Measurements on unstrained Cu2GeS3 (Cc) find a band gap of 1.59 eV (exciton photoluminescence). Calculations on monoclinic Cu2GeS3 (+0.8% [001] uniaxial strain) with HISS yield a theoretical band gap of 2.0 eV.
With HSE06, we obtain for PbF3 in No. 225 (constrained to the SnF3 lattice) a theoretical band gap of 2.6 eV.